DFT results

Q: What does constrained RPA (on r2SCAN's bands without spin) give for CuZnO2 (C2/m) (bands: r2scan)?
A: The cRPA Hubbard U for the frontier d bands is 2.5 eV, the frontier d-band interaction-to-bandwidth ratio U/W (cRPA) is 1.85 and the ratio of the intersite electron-transfer energy cost to the hopping-induced orbital broadening is 2.34.

Task: estimate the r2SCAN meta-GGA result for cubic CuCs2SbCl6(2 1 0) (remark: perhaps lowered by a distortion).
Answer: surface formation energy 0.2 J m⁻²

Task: estimate the r2SCAN meta-GGA result for orthorhombic SnMg4B2 (Amm2).
Answer: cell volume per atom 17 Å^3/atom

Q: What does r2SCAN+rVV10 give for wurtzite magnesium selenide (P6_3mc)?
A: The cell volume per atom is 26 Å^3/atom.

Task: estimate the r2SCAN meta-GGA result for trigonal V3Mg2S5 (P-3m1).
Answer: formation enthalpy -1.4 eV atom⁻¹

Q: What does r2SCAN+rVV10 give for trigonal Ga2GeSb (P3m1)?
A: The cell volume per atom is 25 Å^3/atom.

Task: estimate the r2SCAN+U result for Ni2TiSiO6 (P21/c).
Answer: formation enthalpy -2.4 eV atom⁻¹

Q: What does r2SCAN meta-GGA give for rhombohedral RhFe3Ge4(11-20) (R3)?
A: The surface formation energy is 1.1 J m⁻².

Q: What does r2SCAN+rVV10 give for FeAlSb (P3m1)?
A: The total magnetic moment per atom is 0.0 μB per atom.

Task: estimate the r2SCAN meta-GGA result for monoclinic CuLa3O5 (P2_1/m).
Answer: density 5.94 g/cm3, E_compound − E_competing phases 28 meV atom⁻¹ and energy of cohesion 6.46 eV atom⁻¹

Q: What does r2SCAN+rVV10 give for monoclinic NH4Cu2F5·NH3 (Cc)?
A: The density is 2.97 g/cm3, the E_compound − E_competing phases is 78 meV atom⁻¹ and the energy of cohesion is 3.54 eV atom⁻¹.

Q: What does r2SCAN+rVV10 give for orthorhombic WSc2N4 (Pnma)?
A: The density is 6.04 g/cm3, the E_compound − E_competing phases is 16 meV atom⁻¹ and the energy of cohesion is 6.64 eV atom⁻¹.

When WN (P-6m2) is measured, the bulk modulus is 342 GPa (powder, hydrostatic volume compression).
Q: What does r2SCAN meta-GGA give for WN (Pm-3m)?
A: The K0 is 374 GPa.

Q: What does r2SCAN+rVV10 give for monoclinic NiAs2S4 (P2_1/c)?
A: The largest local moment is 0.45 μ_B, the net magnetization is 0.00 T, the abs(P(EF)) is 0.00 % and the E(lowest non-FM order) − E(FM) is -7.7 meV per magnetic atom.

Task: estimate the HSE06 hybrid DFT result for monoclinic MoLuO4F (P2_1/c).
Answer: total magnetic moment per atom 0.0 μB per atom

Q: What does r2SCAN meta-GGA give for tetragonal ordered Rb0.5K1.5NaAlH6 (P4/nmm)?
A: The density is 1.97 g/cm3, the E_compound − E_competing phases is 1 meV atom⁻¹ and the energy of cohesion is 2.37 eV atom⁻¹.

Q: What does r2SCAN+U give for monoclinic TaMnLaCaO6 (P2_1)?
A: The largest local moment is 4.19 μ_B, the net magnetization is 0.00 T and the E(lowest non-FM order) − E(FM) is -4 meV per magnetic atom.

Task: estimate the HSE06 hybrid DFT result for cubic Ir2CoTe4 (Fd-3m).
Answer: cell volume per atom 25 Å^3/atom

Q: What does r2SCAN+rVV10 give for trigonal Sn2OS3 (P-3m1)?
A: The density is 4.82 g/cm3, the E_compound − E_competing phases is 83 meV atom⁻¹ and the energy of cohesion is 3.96 eV atom⁻¹.

Q: What does r2SCAN+U give for orthorhombic Ni7O8 (Cmmm)?
A: The largest local moment is 1.66 μ_B, the net magnetization is 0.00 T and the E(lowest non-FM order) − E(FM) is -81 meV per magnetic atom.

Q: What does r2SCAN meta-GGA give for tetragonal LiBa4OsO10B2 (I-42m)?
A: The total magnetic moment per atom is 0.0 μB per atom.

Q: What does r2SCAN meta-GGA give for cubic FeZr6Hf25C32 (Pm-3m)?
A: The shear modulus is 183 GPa and the elastic modulus is 438 GPa.

Task: estimate the r2SCAN meta-GGA result for trigonal AlTaFe2(10-10) (P3m1).
Answer: surface formation energy 2.5 J m⁻²

Q: What does r2SCAN meta-GGA give for BaLaNbO5 (P63/mmc)?
A: The cell volume per atom is 17 Å^3/atom.

Q: What does r2SCAN+rVV10 give for GdNbSiN4 (C2/c)?
A: The total magnetic moment per atom is 0.0 μB per atom.

Q: What does r2SCAN meta-GGA give for orthorhombic dimanganese phosphide (Cmcm)?
A: The total magnetic moment per atom is 0.0 μB per atom.

Q: What does r2SCAN meta-GGA give for cubic In3Na(2 1 1) (Pm-3m)?
A: The work function Φ is 3.4 eV.

Q: What does r2SCAN+rVV10 give for Mn2Te2Se (P63/mmc)?
A: The cell volume per atom is 24 Å^3/atom.

Task: estimate the r2SCAN+U result for SrFeVO5 (C2/c).
Answer: cell volume per atom 13 Å^3/atom

Q: What does r2SCAN+rVV10 give for Cs2HgS (Fm-3m)?
A: The total magnetic moment per atom is 0.0 μB per atom.

Q: What does HSE06 hybrid DFT give for tetragonal TiCuLa2O6 (I-4m2)?
A: The calculated energy band gap is 1.8 eV.

In the lab, CuI (F-43m) shows a volume of 29.08 Å³/atom (diffraction).
Q: What does r2SCAN+rVV10 give for gamma-copper(I) iodide?
A: The cell volume per atom is 27 Å^3/atom.